formula & space group & system & observed & functional & remark & result \\
\hline
Sc$_{2}$S & R$\bar{3}$m & - & - & r2SCAN & - & magnetic moment 0.00 μB/atom \\
ZnTi5N6 & C2/m & - & - & r2SCAN & - & magnetic moment 0.00 μB/atom \\
AuGa & Pnma & - & - & r2SCAN & - & mass density 12.48 g/cm³; energy relative to competing phases -19 meV/atom; E$_{coh}$ per atom 3.35 eV per atom; electronic DOS g(E$_{F}$) 0.24 per eV per atom \\
SrGa$_{2}$O$_{4}$ & Pnma & - & - & Boltzmann equation in r2SCAN & - & fractional contribution of intermode tunnelling to κ$_{ph}$ at T = 600 K from the phonon Boltzmann equation in r2SCAN 30.27 %; lattice thermal conductivity anisotropy ratio κ$_{max}$/κ$_{min}$ at 600 K (BTE, r2SCAN) 1.72; r2SCAN BTE phonon thermal conductivity κ$_{ph}$ in the direction of poorest heat conduction at 600 K 2.23 W m⁻¹ K⁻¹; mean relative spectral width of the phonon modes at 600 K from Boltzmann transport theory at the r²SCAN level 6.17 %; isotropic average of the lattice thermal conductivity at 600 K at the r2SCAN level 2.87 W m⁻¹ K⁻¹ \\
1T-IrTe$_{2}$ & - & - & - & anisotropic Eliashberg theory in r2SCAN & - & r2SCAN superconducting critical temperature from the anisotropic Eliashberg equations 5.3 K \\
Sr$_{3}$Fe$_{2}$O$_{5}$ & Immm & - & - & r2SCAN+U & - & magnetic moment 0.00 μB/atom \\
Hf$_{4}$C$_{3}$ & C2/c & - & - & r2SCAN & - & E$_{f}$ -1.00 eV per atom \\
MnGe2Te4 & R-3m & - & - & r2SCAN & - & cell volume per atom 28.0 Å³/atom \\
LuPtIn & P-62m & - & - & r2SCAN & - & bulk modulus B$_{0}$ 118 GPa \\
zircon-type LuVO$_{4}$ & - & - & - & a calculation of effective masses (r2SCAN on HSE06's structure, without spin-orbit coupling) & - & electron DOS mass 1.19 m_0; hole DOS mass 7.21 m_0; ⟨m$_{h}$*⟩ 5.64 m_0; minimum energy separation to the next conduction band for states near the CBM 0.51 eV; effective electron mass m$_{n}$* in the direction of lowest mass 0.99 m_0; effective electron mass m$_{n}$* in the direction of largest mass 1.37 m_0 \\
C14 Mo$_{2}$Co$_{3}$Si & - & - & - & r2SCAN+rVV10 & - & computed band gap 0.00 eV \\
ZnGaAlO$_{4}$ & Imma & - & - & phonons at Γ and the response to a field (r2SCAN) & - & static permittivity entered in the AMSET transport calculation 9.6; effective polar optical phonon energy ħω_po 83 meV \\
LiBC & P6$_{3}$/mmc & - & - & Meep, on r2SCAN with the gap of HSE06 & - & extinction ratio of the wire-grid polarizer at 193 nm 15.8 dB; WGP transmittance T at λ = 193 nm 35 % \\
Sr$_{2}$La$_{2}$Cr$_{3}$MoO$_{12}$ & C2/m & start: HSE06 & - & spin-polarised G0W0 from HSE06 & - & height of the lowest empty d state above the conduction band bottom from one-shot GW on top of HSE06 0.00 eV \\
LiBa$_{2}$Sn$_{6}$ & P$\bar{3}$m1 & - & - & Eliashberg theory (on r2SCAN's linear response, with PBEsol's spin-orbit correction) & - & r2SCAN electronic specific heat coefficient γ, including any spin-orbit correction 15.78 mJ/(mol K²); anisotropic Eliashberg T$_{c}$ (r2SCAN, with any spin-orbit correction) 4.3 K; λ 0.92; r2SCAN-based isotropic Migdal–Eliashberg critical temperature corrected for spin-orbit interaction where applicable 4.1 K; r2SCAN Fermi-surface spread of the superconducting gap Δ$_{k}$, including any spin-orbit correction 43 %; intrinsic London penetration depth from r²SCAN, with any correction for spin-orbit coupling 64 nm \\
Cu2GaAlTe4 & I-4 & - & Cu2GaAlTe4 (alloy, I-42d): band gap 1.65 eV (film, optical absorption) & HSE06 & - & computed band gap 1.59 eV \\
Cu$_{2}$ZnGeTe$_{2}$S$_{2}$ & P1 & temperature: 300 & - & derived from AMSET without the carriers' screening of phonons (r2SCAN's bands fitted to HSE06's, with spin-orbit coupling), and from the phonons' Boltzmann equation (r2SCAN) & - & peak n-type ZT at 300 K with the calculated lattice thermal conductivity 0.0805 \\
NbMo$_{2}$C$_{2}$ & R$\bar{3}$m & - & - & r2SCAN & - & bulk modulus B$_{0}$ 290 GPa \\
NdSb3Te6 & P21/m & - & - & r2SCAN & 4f levels left out & computed Kane energy E$_{P}$ of the lowest direct interband transition 0.01 eV \\
Mn$_{3}$Co$_{4}$Si & R$\bar{3}$m & - & - & r2SCAN & - & E$_{f}$ -0.30 eV per atom \\
rock salt MnO & Fm$\bar{3}$m & temperature: 300, mass of: O, mass: 127.6 & - & Boltzmann equation in r2SCAN+rVV10, with O's mass set to 127.6 & - & average phonon linewidth-to-frequency ratio at 300 K from the r2SCAN Boltzmann transport equation with the mass of one element modified 4.25 %; relative coherence contribution to the lattice thermal conductivity at 300 K (BTE, r2SCAN, one element's mass changed) 3.47 %; four-phonon contribution to the total scattering rate of heat-carrying phonons at 300 K with one element's mass modified (BTE, r2SCAN) 19.3 %; phonon mean free path at 50% cumulative lattice thermal conductivity at 300 K (BTE, r2SCAN, one element's mass changed) 12.8 nm \\
ordered Cd$_{0.75}$Zn$_{0.25}$Te & I$\bar{4}$2m & - & - & B3LYP & - & computed min. direct gap 1.57 eV; computed E$_{g}$^SOC 1.26 eV; mass density 5.34 g/cm³; energy relative to competing phases 4 meV/atom \\
AsTeSe$_{2}$ & P1 & gap: HSE06, wavelength: 589, thickness: 500 & - & r2SCAN with independent particles and HSE06's gap, at long wavelengths & - & zero-frequency IPA refractive index n(0) 2.696; independent-particle birefringence Δn in the long-wavelength limit 0.460 \\
ordered MgSn$_{0.5}$Si$_{0.5}$N$_{2}$ & I$\bar{4}$2m & - & - & full matrix elements in PBEsol, on HSE06's bands & - & μ$_{h}$ from full matrix elements 23 cm²/Vs \\
ScFeSi & Pnma & - & - & r2SCAN & - & maximum magnetic moment on an individual atom 2.43 Bohr magnetons; μ_0M_s 0.00 T; absolute spin polarisation at the Fermi level 0.00 %; magnetic energy difference ΔE = E$_{other}$ − E$_{FM}$ (lowest-energy other order) -38 meV per magnetic atom \\
ZnBe$_{2}$S$_{3}$ & Fdd2 & - & - & r2SCAN & - & E$_{f}$ -1.12 eV per atom \\
Ce$_{3}$Pt$_{3}$Sb$_{4}$ & I$\bar{4}$3d & - & - & Boltzmann equation in r2SCAN & - & fractional contribution of intermode tunnelling to κ$_{ph}$ at T = 300 K from the phonon Boltzmann equation in r2SCAN 6.72 %; lattice thermal conductivity anisotropy ratio κ$_{max}$/κ$_{min}$ at 300 K (BTE, r2SCAN) 1.00; r2SCAN BTE phonon thermal conductivity κ$_{ph}$ in the direction of poorest heat conduction at 300 K 2.23 W m⁻¹ K⁻¹; mean relative spectral width of the phonon modes at 300 K from Boltzmann transport theory at the r²SCAN level 1.22 %; isotropic average of the lattice thermal conductivity at 300 K at the r2SCAN level 2.23 W m⁻¹ K⁻¹ \\
Heusler Rh$_{2}$MnSn & Fm$\bar{3}$m & - & saturation moment per atom 0.775 μB (L21, spontaneous magnetisation at 4.2 or 5 K) & r2SCAN & - & maximum magnetic moment on an individual atom 4.02 Bohr magnetons; μ_0M_s 0.96 T; absolute spin polarisation at the Fermi level 65 %; magnetic energy difference ΔE = E$_{other}$ − E$_{FM}$ (lowest-energy other order) 135 meV per magnetic atom \\
ordered Mg$_{0.5}$Cd$_{0.5}$S & P$\bar{4}$m2 & - & - & r2SCAN & - & magnetic moment 0.00 μB/atom \\
CuMg$_{2}$AlSe$_{4}$ & I$\bar{4}$2m & - & - & DD-r2SCANH with spin-orbit coupling & - & computed band gap 3.21 eV \\
Ag2ZnSnTe4 & I-4 & - & - & HSE06 & - & phonon thermal conductivity along a at 300 K from the BTE with HSE06 force constants 1.88 W m⁻¹ K⁻¹; lattice thermal conductivity along the b axis at 300 K from the Boltzmann transport equation with HSE06 1.88 W m⁻¹ K⁻¹; phonon thermal conductivity along c at 300 K from Boltzmann transport calculations with the HSE06 hybrid functional 1.83 W m⁻¹ K⁻¹; phonon MFP at 50% of cumulative κ$_{L}$ at 300 K from the HSE06 Boltzmann transport equation 114.9 nm; mean phonon thermal conductivity κ$_{ph}$ at 300 K for isotopically pure material (Boltzmann transport, HSE06) 1.87 W m⁻¹ K⁻¹; 4ph share of the total scattering rate of heat-carrying phonons at 300 K (HSE06 phonon BTE) 24.0 % \\
Na$_{2}$Ti$_{2}$As$_{2}$O & I4/mmm & - & - & r2SCAN & - & magnetic moment 0.00 μB/atom \\